Calculated properties

| formula | symmetry | case | method | remark | result | measured |
|---|---|---|---|---|---|---|
| bcc Nb | - | - | PBE | - | density ρ 8.532 g/cm^3; avg. NN distance r_NN 2.864 Å; lattice parameter a 3.307 Å; mean Nb-site bond distance (CN = 8) 2.864 Å | density 8.57 g/cm³ (cubic, 298 K), a = 3.294 Å |
| orthorhombic Mn₂HgSSe₂ | Imm2, no. 44 | - | PBE | - | density ρ 5.303 g/cm^3; avg. NN distance r_NN 2.523 Å; lattice parameter a 4.202 Å; b lattice parameter 4.212 Å; c lattice constant 17.71 Å; mean Mn-site bond distance (CN = 4) 2.530 Å | - |
| hexagonal GaI₃O₉ | P6₃, no. 173 | - | PBEsol | - | density ρ 5.334 g/cm^3; avg. NN distance r_NN 1.847 Å; lattice parameter a 9.056 Å; c lattice constant 5.211 Å; mean Ga-site bond distance (CN = 6) 1.978 Å | a = 9.092, c = 5.286 Å (290 K, diffraction) |
| TaNbCo4 | F-43m | -2.4% uniaxial strain along [001] | PBE | - | density ρ 11.25 g/cm^3; avg. NN distance r_NN 2.481 Å; minimum first-shell distance around Ta 2.735 Å; distance from tantalum to the furthest atom in its first coordination sphere 2.902 Å; mean lateral strain ε_lat 0.797 % | - |
| simple cubic Sb | - | - | r2SCAN | - | density ρ 6.826 g/cm^3; avg. NN distance r_NN 3.094 Å; lattice parameter a 3.094 Å; mean Sb-site bond distance (CN = 6) 3.094 Å | a = 3.16 Å (diffraction); Sb (α, R-3m): density 6.68 g/cm³ |
| tetragonal In₃As₂Sb | I-4m2, no. 119 | - | PBE | doubtful | density ρ 5.403 g/cm^3 | - |
| β-Mg₃As₂ | P-3m1, no. 164 | - | PBEsol | - | density ρ 3.521 g/cm^3; avg. NN distance r_NN 2.665 Å; lattice parameter a 4.259 Å; c lattice constant 6.686 Å; mean As-site bond distance (CN = 7) 2.753 Å | a = 4.264, c = 6.738 Å (La2O3 type); Mg3As2 (Mn2O3 type, Ia-3): density 3.148 g/cm³ |
| VMo2C3 | P-6m2 | - | PBE | - | density ρ 7.668 g/cm^3; avg. NN distance r_NN 2.163 Å; lattice parameter a 2.896 Å; c lattice constant 16.63 Å; mean V-site bond distance (CN = 6) 2.145 Å | - |
| rhombohedral CoLiPO₄ | R-3, no. 148 | - | PBE | not the ground state | density ρ 3.327 g/cm^3; avg. NN distance r_NN 1.664 Å; lattice parameter a 4.869 Å; c lattice constant 23.46 Å; mean Co-site bond distance (CN = 6) 2.117 Å | - |
| GaBAsSb | Pmm2 | - | r2SCAN | - | density ρ 5.598 g/cm^3; avg. NN distance r_NN 2.294 Å; lattice parameter a 3.811 Å; b lattice parameter 3.854 Å; c lattice constant 5.599 Å; mean Ga-site bond distance (CN = 4) 2.491 Å | - |
| NaLaTi2O6 | P4/mmm | - | PBEsol | - | density ρ 5.082 g/cm^3; avg. NN distance r_NN 2.077 Å; lattice parameter a 3.851 Å; c lattice constant 7.793 Å; mean Ti-site bond distance (CN = 6) 1.941 Å | - |
| tetragonal Ir₂CoSi₆ | I4/mmm, no. 139 | - | PBEsol | - | density ρ 7.885 g/cm^3; avg. NN distance r_NN 2.381 Å; lattice parameter a 3.862 Å; c lattice constant 17.28 Å; mean Ir-site bond distance (CN = 8) 2.454 Å | - |
| trigonal Bi₂Te | P-3m1, no. 164 | - | PBE+D3(BJ) | - | density ρ 9.019 g/cm^3; avg. NN distance r_NN 3.113 Å; lattice parameter a 4.345 Å; c lattice constant 24.57 Å; average distance from the Te site to its first coordination shell 3.221 Å | - |
| orthorhombic Pb₃TeO₆ | Cmcm, no. 63 | - | r2SCAN+rVV10 | - | density ρ 7.028 g/cm^3; avg. NN distance r_NN 2.049 Å; lattice parameter a 10.94 Å; b lattice parameter 12.25 Å; c lattice constant 5.958 Å; mean Te-site bond distance (CN = 4) 1.822 Å | - |
| trigonal Ge₂Sc₂Te₅ | P-3m1, no. 164 | - | rev-vdW-DF2 | - | density ρ 5.646 g/cm^3; avg. NN distance r_NN 2.917 Å; lattice parameter a 4.170 Å; c lattice constant 17.06 Å; mean Sc-site bond distance (CN = 6) 2.953 Å | - |
| cubic ZnO | F-43m, no. 216 | - | PBE | doubtful | density ρ 5.449 g/cm^3 | ZnO (hexagonal, P63mc): density 5.66 g/cm³ |
| tetragonal NbAlSr₂O₆ | P4/mmm, no. 123 | - | PBE | - | density ρ 5.265 g/cm^3; avg. NN distance r_NN 2.102 Å; lattice parameter a 3.960 Å; c lattice constant 7.867 Å; mean Al-site bond distance (CN = 6) 1.975 Å | - |
| tetragonal Ca₂AsVO₆ | I4/m, no. 87 | - | PBE | doubtful: the run may have ended in a false, metastable or unconverged electronic or spin state | density ρ 4.511 g/cm^3; avg. NN distance r_NN 2.005 Å; lattice parameter a 5.353 Å; c lattice constant 7.759 Å; mean As-site bond distance (CN = 6) 1.892 Å | - |
| In2YAlN4 | Pm | - | PBEsol | - | density ρ 5.740 g/cm^3; avg. NN distance r_NN 2.038 Å; lattice parameter a 5.433 Å; b lattice parameter 3.472 Å; c lattice constant 6.159 Å; ∠(a, c) of the conventional cell 90.64 degrees | - |
| monoclinic W₂CuCdO₈ | P2, no. 3 | - | PBEsol | - | density ρ 7.957 g/cm^3; avg. NN distance r_NN 1.889 Å; lattice parameter a 4.802 Å; b lattice parameter 5.876 Å; c lattice constant 4.972 Å; ∠(a, c) of the conventional cell 92.22 degrees | - |
| monoclinic GePb₂O₆ | C2, no. 5 | - | PBEsol | - | density ρ 8.171 g/cm^3; avg. NN distance r_NN 1.940 Å; lattice parameter a 10.38 Å; b lattice parameter 4.109 Å; c lattice constant 5.851 Å; ∠(a, c) of the conventional cell 108.2 degrees | - |
| zinc-blende BiGa | - | - | r2SCAN | - | density ρ 7.217 g/cm^3; avg. NN distance r_NN 2.751 Å; lattice parameter a 6.354 Å; mean Bi-site bond distance (CN = 4) 2.751 Å | - |
| monoclinic Pb₄S₃Te | Cc, no. 9 | P1 order with 42% unlike pairs | PBE | - | density ρ 7.537 g/cm^3; avg. NN distance r_NN 3.021 Å; lattice parameter a 15.04 Å; b lattice parameter 8.679 Å; c lattice constant 7.537 Å; ∠(a, c) of the conventional cell 109.4 degrees | - |
| cubic InKNa₂F₆ | Fm-3m, no. 225 | - | r2SCAN | - | density ρ 2.860 g/cm^3; avg. NN distance r_NN 2.326 Å; lattice parameter a 9.000 Å; mean Na-site bond distance (CN = 12) 3.187 Å | - |